DFT results

tetragonal Mo7Nb (space group P4/mmm, No. 123) by MACE-MPA-0 (machine-learned potential) → volume per atom 16.0 Å³ per atom
trigonal Ga4NP3 (space group P3m1, No. 156) by GFN1-xTB (tight binding) → volume per atom 20.3 Å³ per atom
rhombohedral Cu5Ni (space group R32, No. 155) by OFR2 → volume per atom 11.1 Å³ per atom
tetragonal BiSc4Se3 (space group I4/mmm, No. 139) by r²SCAN+D3(BJ)+SOC → volume per atom 21.7 Å³ per atom
cubic Cr2Ru (space group Fd-3m, No. 227) by PET-OMat-S (machine-learned potential) → volume per atom 12.3 Å³ per atom
orthorhombic Cl2FHKV (space group Pmmm, No. 47) by SevenNet-0 (machine-learned potential) → volume per atom 20.8 Å³ per atom
Ba2Si3O8 (space group P21) by PBEsol+D3(BJ) → volume per atom 15.0 Å³ per atom [experiment: volume = 15.67 Å³/atom (diffraction)]
LiH2OCl (space group Pmma) by MACE-MPA-0+D3(BJ) (machine-learned potential) → volume per atom 11.6 Å³ per atom [experiment: LiH2OCl (Cmcm): volume = 11.26 Å³/atom (173 K, diffraction)]